Computed values

| Compound | Space group | expt. | Method | Remark | Atomic volume [A^3/atom] |
|---|---|---|---|---|---|
| BiLi4Sb3Sr4 | I4mm | - | HSE06 | - | 28 |
| P8Se11S | P1 | - | HSE06+D3 | - | 26 |
| Ba2F6Ni | P-3m1 | - | SCAN+rVV10 | - | 14 |
| IrRh4V | Cmmm | - | optPBE-vdW | - | 14 |
| BaSrCdAs2 | Cmc21 | - | PBEsol | - | 29 |
| Hf2O | P42/mnm | - | MACE-MPA-0 (machine-learned potential) | - | 15 |
| pyrite-type iron ditelluride | - | FeTe2 (Pnnm): volume = 21.44 Å³/atom (diffraction) | r2SCAN | - | 21 |
| CGeLaSiTa2 | P4mm | - | PET-MAD-S 1.6 (machine-learned potential) | - | 18 |
| MgO8Sr2V2 | R-3m | - | PET-OMat-S (machine-learned potential) | - | 14 |
| CuNScSr | P4/nmm | - | PBEsol | - | 19 |
| δ-manganese orthogermanate | - | - | r2SCAN+rVV10 | not the ground state | 10 |
| Ga4La3 | Immm | - | HSE06 | - | 27 |
| δ-Al3Ni2 | - | - | BEEF-vdW | - | 14 |
| BiO4Ru | Cmcm | - | PBEsol | doubtful | 13 |
| InO7ScSi2 | Imma | - | PBEsol | - | 9 |
| CaO3 | Aea2 | - | r2SCAN | - | 12 |
| Ge3Ru4Ti | Pmmm | - | MACE-MPA-0 (machine-learned potential) | - | 14 |
| Zr2Se3Te | C2/m | - | r2SCAN+D3(BJ) | - | 27 |
| Ca4MgTeS4 | Immm | - | r2SCAN | - | 24 |
| Sn2Si5C | Pm | - | PBEsol | - | 20 |
| Ru2Si2Sm | I4/mmm | - | PBEsol+U | - | 17 |
| Ba4Ge4SiSn3 | P1 | - | PET-OMat-S (machine-learned potential) | - | 31 |
| BiCeOS2 | P4/nmm | - | PBEsol | - | 21 |
| hcp Sn | P63/mmc | Sn (I41/amd): volume = 27.05 Å³/atom (diffraction) | r2SCAN | - | 27 |
| HfInMgZr | Pmmm | - | r2SCAN | - | 22 |
| BeHgS2 | R3m | - | MACE-MPA-0 (machine-learned potential) | - | 20 |
| Co3Fe4 | I4/mmm | - | EAM (force field) | - | 11 |
| Ir4NiPd4 | Imm2 | - | PET-OMat-S (machine-learned potential) | - | 14 |
| Fe5Ir4 | I4/mmm | - | MACE-MPA-0 (machine-learned potential) | not the ground state | 13 |
| CuMnZr6 | Cmmm | - | vdW-DF3-opt2 | - | 19 |
| CdSnZn2Te4 | C2/m | - | r2SCAN | - | 27 |
| Mg2NiSc2 | Fmmm | - | r2SCAN | - | 20 |